DFT results

β-InSe [P63/mmc] | HSE06+D3 | mean atomic volume: 30.2 Å^3/atom
trigonal Ga5Al3TeSe7 [#156], -0.75% equibiaxial strain in (0001) | rev-vdW-DF2 | mean atomic volume: 25.4 Å^3/atom
monoclinic trilithium vanadate (Li3VO4) [#13], ε_[010] = -3%, uniaxial | DFT (PBEsol) | mean atomic volume: 8.2 Å^3/atom [experimental value: unstrained Li3VO4 (Pmn21): volume 10.65 Å³/atom (diffraction)]
monoclinic SnGeSeTe [#6] | rev-vdW-DF2 | mean atomic volume: 27.8 Å^3/atom
Si2Ge3 [R3m] | DFT (PBEsol) | mean atomic volume: 21.5 Å^3/atom
tetragonal Pb2CdS3 [#139] | SevenNet-0 (machine-learned potential) | mean atomic volume: 25.4 Å^3/atom
hexagonal Ti4MgSiC2 [#187] | r2SCAN+SOC | mean atomic volume: 14.1 Å^3/atom
hexagonal Pd5Ni [#189] | r2SCAN meta-GGA | mean atomic volume: 14.4 Å^3/atom